Computed values

crystal	symmetry	system	functional	remark	result	measured
ordered Hf0.4Zr0.6S2	-	freestanding sheet	DFT-PBE	-	ionization energy 6.44 eV	-
3R-MoS2	-	freestanding sheet, 1-layer	rSCAN	-	CBM depth below vacuum 4.47 eV	MoS2 (P63/mmc): electron affinity 4 eV
ordered In0.25Ga0.25Al0.5Sb	P222	Ti at the Al position (6-fold site), substitution level 1/8	DFT (r2SCAN)	-	energy of substitution -0.19 eV	-
ordered Al0.75Ga0.25P0.125As0.875	Cm	-	DFT (r2SCAN)	-	ΔH_mix relative to Ga8PAs7 (Cm) and Al8PAs7 (Cm) 4.372 meV per atom	-
vacancy-ordered double perovskite Cs2TeCl6	-	Bi at the Te position, substitution level 1/4	DFT (LDA)	doubtful: it includes the strain energy of another functional's geometry	energy of substitution -0.28 eV	-
ordered Hf0.75Ti0.25N	P-1	vanadium at the Hf position (site 2 of 2), +1.5% (010) biaxial strain ({110} of the parent cubic lattice), 1 out of 12 replaced	HSE03	-	maximum site-projected spin moment 1.944 μ_B	-
Pt2Se3Te	P3m1	sheet, 2 layers	PBE+D3(BJ)	-	cleavage energy E_cl 0.82 J/m2	-
α-WSi2(001) slab	-	t_film = 7.8 Å	PW91	-	electronic DOS in a window of about ±0.2 eV centered on the Fermi energy 0.571 states/eV per atom	-
Pb2F2ClBr	P4mm	neutral Pb-on-Br antisite defect, 24-site supercell	DFT-PBEsol	-	total spin magnetic moment of the cell 1 μ_B; maximum site-projected spin moment 0.177 μ_B	-
ordered Mg0.25Zn0.75O	Pm-3m	neutral Zn-on-Mg antisite defect, 32-site supercell	HSE06@PBE	doubtful: the step to a band edge, which was taken from another method's bands, may not hold here	theoretical largest energy gap near the Fermi level 2.707 eV; theoretical HOMO-LUMO energy gap ΔE_HL 2.707 eV	Mg0.25Zn0.75O (alloy, P63mc): band gap 3.83 eV (film, optical absorption)
Ti2NbMoSi8	C222	-	PET-OMat-S (machine-learned potential)	-	Voigt–Reuss–Hill shear modulus 120.4 GPa; aggregate Young's modulus Y (VRH) 290.6 GPa; maximum zone-centre phonon frequency ω_max of the modelled cell 429.8 cm-1; ΔH_mix relative to TiMoSi4 (F222) and TiNbSi4 (F222) -2.425 meV per atom	-
rock-salt YSb	Fm-3m	-	DFT (r2SCAN)	-	Voigt–Reuss–Hill shear modulus 40.48 GPa; aggregate Young's modulus Y (VRH) 100.2 GPa; second-order elastic constant C11 152.3 GPa; second-order elastic constant C12 19.55 GPa; second-order elastic constant C44 28.73 GPa; ν_H 0.238	-
InGaAlAs3(11-20) slab	P3m1	t_film = 6.2 Å	HSEsol	-	ionization energy 5.57 eV	-
ordered Sn0.5Ge0.25Si0.25	R3m	-	DFT-PBEsol	-	electronic DOS in a window of about ±0.2 eV centered on the Fermi energy 0.194 states/eV per atom	-
B20 NiSi	P213	(001) surface, 11.2 Å film	DFT-PBE	-	WF 4.62 eV	NiSi (Pnma): work function 4.84 eV (approximate value)
SrSiN2	P2_1/c	-	PET-OMat-S+D3(BJ) (machine-learned potential)	-	E_form -1.38 eV atom⁻¹	-
BaRu2P2(101) slab	I4/mmm	t_film = 11.4 Å	DFT (r2SCAN)	doubtful: it includes the strain energy of another functional's geometry	E_surf 1.50 J/m2	-
ordered ZnS0.5Se0.5(11-20) slab	R3m	t_film = 7.8 Å	HSE06@PBE	-	theoretical minimum direct energy gap 3.252 eV	-
willemite-II Si3N4	I-43d	-	HSE06@PBE	-	theoretical largest energy gap near the Fermi level 5.555 eV; theoretical HOMO-LUMO energy gap ΔE_HL 5.555 eV	Si3N4 (amorphous): band gap 5.0 eV (stoichiometric)
W2Mo5	C2/m	-	EAM (force field)	-	lowest zone-center optical phonon frequency (negative if imaginary) 98.97 cm-1	-
Ga6N5P	Cm	neutral Ga vacancy (site 2 of 6), 24-atom cell, from the pure elements	DFT (LDA)	doubtful: it includes the strain energy of another functional's geometry	formation enthalpy 6.41 eV	-
InScO3	C2/m	(100) surface, 11.5 Å film	LAK	-	ionization energy 6.44 eV	-
TiVCN	R3m	neutral H interstitial, 28-site supercell	r2SCAN+rVV10	-	electronic DOS in a window of about ±0.4 eV centered on the Fermi energy 0.414 states/eV per atom	-
LiMn2InTe4	I-42m	neutral In-on-Mn antisite defect, 32-site supercell	HSEsol	-	theoretical largest energy gap near the Fermi level 1.303 eV; total spin magnetic moment of the cell 4 μ_B; maximum site-projected spin moment 4.417 μ_B	-